Simulation summary

| compound | space group | system | theory | remark | result | experiment |
|---|---|---|---|---|---|---|
| Sn3TeSe5 | R3 | -1.5% biaxial strain in the (0001) plane | LDA | without LO-TO splitting | ω_max(Γ) 242 cm⁻¹ | - |
| RhPt2Al2 | C2/m | - | HSE06 | - | computed energy band gap 0.00 eV | - |
| Si2MoWO10 | #2 | - | r2SCAN | doubtful | orientationally averaged effective hole mass (harmonic average) 3.471 m0 | - |
| MgZrTiO5 | Cmc21 | - | r2SCAN | - | static dielectric constant κ 20.6 | - |
| Na3Ag2AuF6 (sodium silver gold fluoride) | #12 | +0.8% equibiaxial strain in (001) | HSE06 | - | computed minimum direct band gap 3.482 eV | - |
| zinc-blende ZnS | F-43m | -2% biaxial strain in the (111) plane | r2SCAN | - | cell volume per atom 19.0 A^3/atom | unstrained ZnS (F-43m): volume 19.78 Å³/atom (diffraction) |
| zinc-blende SiGe | F-43m | at 3 GPa | GFN1-xTB (tight binding) | - | cell volume per atom 22.3 A^3/atom | - |
| Ag3SbO4 | P-43n | -2% uniaxial strain along [110] | HSE12 | doubtful | computed energy band gap 1.19 eV | - |
| Hf3MoSe5Te3 | P3m1 | - | LDA | doubtful: it includes the strain energy of another functional's geometry | formation energy from the elements -0.89 eV atom⁻¹ | - |
| TaNb2IrNi2 intermetallic | #139 | - | PBEsol | - | formation energy from the elements -0.28 eV atom⁻¹ | - |
| CaZn3Al4 | P4/mmm | - | r2SCAN | - | ρ_ph(300 K) in the ab plane 8.142 μΩ cm; ρ_ph(300 K) along c 22.50 μΩ cm; e-ph coupling constant 0.307; electron mean free path at room temperature 15.56 nm | - |
| KMg4Sb3 | R-3m | - | optB88-vdW | - | computed energy band gap 0.74 eV | - |
| YCuS2 (yttrium copper sulfide) | #10 | - | PET-OMat-S (machine-learned potential) | - | cell volume per atom 20.5 A^3/atom | YCuS2 (Pnma): volume 21.06 Å³/atom (diffraction) |
| K4Cu4SeS3 | #44 | -2.4% equibiaxial strain in (010) | r2SCAN | - | lowest optical-branch frequency at the BZ center (negative for an imaginary mode) 60.69 cm⁻¹ | - |
| Cd3SeTe2 | #164 | - | PBEsol | - | D(E) averaged from about 0.2 eV below to about 0.2 eV above E_F 0.392 states/eV per atom | - |
| thallium hexafluoroarsenate | #148 | +1.5% equibiaxial strain in (11-20) | r2SCAN | - | c-axis length 7.638 angstrom; volumetric mass density 5.278 g/cm^3; average nearest-neighbour interatomic distance 1.894 angstrom; shortest As–X distance (X in the first shell) 1.741 angstrom; longest As bond length in the first coordination shell 1.744 angstrom; strain component in the direction normal to (11-20) -0.961 % | unstrained TlAsF6 (R-3): a = 7.508, c = 7.674 Å (single crystal, 200 K, single-crystal X-ray diffraction) |
| IrCu3 intermetallic | #47 | - | r2SCAN | - | e-ph coupling constant 0.428; electron mean free path at room temperature 8.845 nm | - |
| Sc5Ga3N8 | Immm | - | PET-OMAD-S (machine-learned potential) | - | shear modulus (VRH average) 144.0 GPa; Hill-averaged Young's modulus 350.7 GPa; ν (Hill average) 0.218; longitudinal wave velocity of the polycrystalline aggregate 8.639 km/s; transverse acoustic velocity v_T in polycrystalline form 5.190 km/s; Debye temperature Θ_D from the average sound velocity 778.0 K | - |
| Si2GeAl | #8 | - | r2SCAN | - | volumetric mass density 3.784 g/cm^3; average nearest-neighbour interatomic distance 2.471 angstrom; lattice parameter a 5.594 angstrom; lattice parameter b 5.049 angstrom; c-axis length 5.533 angstrom; β (conventional cell) 119.0 deg | - |
| KLiHgTe2 (potassium lithium mercury telluride) | #119 | - | HSE06 | - | computed minimum direct band gap 1.337 eV; orientationally averaged effective hole mass (harmonic average) 0.297 m0 | - |
| TaNbCu3Al3 | P4mm | +3% biaxial strain in the (001) plane | r2SCAN | - | lattice parameter a 3.960 angstrom; c-axis length 7.651 angstrom; volumetric mass density 7.548 g/cm^3; average nearest-neighbour interatomic distance 2.653 angstrom; shortest Cu–X distance (X in the first shell) 2.571 angstrom; longest Cu bond length in the first coordination shell 2.883 angstrom | - |
| LiFeO6Cl | #149 | - | HSE06 | - | computed energy band gap 2.76 eV | - |
| YAu5 intermetallic | #216 | - | HSE06 | - | cell volume per atom 19.5 A^3/atom | - |
| Re2CoZn intermetallic | #99 | - | PET-OMat-S (machine-learned potential) | - | lowest optical-branch frequency at the BZ center (negative for an imaginary mode) 124.4 cm⁻¹ | - |